## trigonal In2AlP2As (P3m1, No. 156)
GFN1-xTB (tight binding) results
bulk modulus: 63 GPa

## rhombohedral Cd3ZnSSe3 (R3m, No. 160)
PET-OMat-S (machine-learned potential) results
bulk modulus: 49 GPa

## tetragonal BaSnO2 (barium tin oxide) (P4mm, No. 99)
r²SCAN+rVV10 results
bulk modulus: 62 GPa

## monoclinic W4Hf3Si5 (tungsten hafnium silicide) (Cm, No. 8)
PET-MAD-S 1.6 (machine-learned potential) results
bulk modulus: 162 GPa

## cubic Si4Ge3C (P-43m, No. 215)
LDA results
bulk modulus: 104 GPa

## cubic BaTiO3 (Pm-3m, No. 221)
PBEsol results
bulk modulus: 180 GPa
experimental value: bulk modulus 200 GPa (cubic perovskite)

## In8As5Sb3 (Pm)
PET-MAD-S 1.6 (machine-learned potential) results
bulk modulus: 50 GPa

## La2AsF2Cl (P4mm)
r²SCAN results
bulk modulus: 77 GPa

## zinc blende InP (F-43m, No. 216)
r²SCAN results
bulk modulus: 68 GPa
experimental value: bulk modulus 71 GPa (from measured elastic constants)

## Ti2Nb3CrN6 (P3m1)
PET-OMat-S (machine-learned potential) results
bulk modulus: 255 GPa

## trigonal K4PtPdC4 (potassium platinum palladium carbide) (P-3m1, No. 164)
PET-OMat-S (machine-learned potential) results
bulk modulus: 37 GPa

## rhombohedral W-Fe compound W3Fe (R-3m, No. 166)
PET-OMat-S (machine-learned potential) results
bulk modulus: 280 GPa

## Sb2Te3 (R-3m)
PET-MAD-S 1.6+D3(BJ) (machine-learned potential) results
bulk modulus: 29 GPa
experimental value: bulk modulus 36.1 GPa (alpha, rhombohedral, powder, equation of state from earlier experiments)

## rhombohedral Ni4GeSi3 (R3, No. 146)
PET-OMat-S (machine-learned potential) results
bulk modulus: 163 GPa

## hexagonal CdIn2SnO6 (cadmium indium tin oxide) (P-6m2, No. 187)
MACE-MPA-0 (machine-learned potential) results
bulk modulus: 93 GPa

## Na4Mg2SeS3 (P1)
SevenNet-l3i5 (machine-learned potential) results
bulk modulus: 23 GPa